First-principles data

Within SevenNet-l3i5 (machine-learned potential), SnCSi6 in P-42m (-0.5% biaxial strain in the (001) plane) is found to have a ΔE vs. the undeformed cell of 0.340 meV per atom and a ⟨σ_∥⟩ (tension positive) of -0.564 GPa.
W2SeTe3 in No. 156 was studied in rev-vdW-DF2, where its crystallographic density D_x equals 9.503 g cm⁻³, its average nearest-neighbor distance equals 2.677 Å, its a equals 3.476 Å, its c equals 13.86 Å and its ⟨d⟩ from the W site to its 6 NNs equals 2.691 Å.
Within DFT-PBEsol, MoSn2 in No. 139 is found to have a bulk modulus K of 138 GPa.
Within SevenNet-l3i5 (machine-learned potential), Ga2Al2GeO8 in Cm (+1% uniaxial strain along [001]) is found to have a ΔE vs. the undeformed cell of 0.787 meV per atom and a tension-positive uniaxial stress of 2.313 GPa.
CuBeCl4 in P-4m2 was studied in PBE+D3, where its density of states within about 0.2 eV of the Fermi energy equals 0.615 states/eV per atom.
AlB7N8 in Cm (at 2 GPa) was studied in DFT (LDA) (remark: doubtful), where its m_e* equals 0.99 m_0.
In2GeSiO7 in No. 8 was studied in HSE06@PBE, where its theoretical band gap E_g equals 4.27 eV.
Within DFT-PBEsol, a sheet of ScSbSe3 (remark: doubtful) is found to have a CBM depth below vacuum of 3.93 eV.
Within RPBE, W in Im-3m is found to have a cell volume per atom of 16.3 Å³/atom. As measured, it has a volume of 15.85 Å³/atom (298 K, diffraction).
Al3As2Sb in No. 119 (ε_biax = +2% in the (001) plane) was studied in DFT-r2SCAN (remark: without LO-TO splitting), where its highest-frequency Γ mode without LO–TO splitting equals 362 cm⁻¹.
Nb4ZrN5 in No. 166 was studied in PET-OMat-S (machine-learned potential), where its cell volume per atom equals 11.3 Å³/atom.
Within DFT-PBE, tetragonal CsAuCl3 perovskite (remark: without LO-TO splitting) is found to have a highest-frequency Γ mode without LO–TO splitting of 322 cm⁻¹.